Calculations on K2NiF4-type Sr₂TiO₄ (biaxially strained by +1% in the (110) plane) with PET-OMat-S (machine-learned potential) yield a volume of 14.1 Å³/atom. In experiments on unstrained Sr2TiO4 (I4/mmm), the volume is 13.58 Å³/atom (diffraction).
With r²SCAN, we obtain for a freestanding sheet of ZrS₂ (uniaxial strain of +2% parallel to the shortest primitive vector) a calculated Eg of 1.59 eV.
Calculations on Y₃Sc₂InN₆ (P3m1) with GGA-PBEsol yield a formation energy from the elements of -1.54 eV per atom.
Calculations on L10 PdZn (P4/mmm) with RPBE yield a DOS near EF (about ±0.2 eV) of 0.227 states/eV per atom, a mean Fermi velocity ⟨vF⟩ of 11.02 10⁵ m/s, a Voigt–Reuss–Hill shear modulus of 47.21 GPa, a Hill-averaged Young's modulus of 126.1 GPa, an elastic stiffness c11 of 197.1 GPa and an elastic stiffness c12 of 77.07 GPa.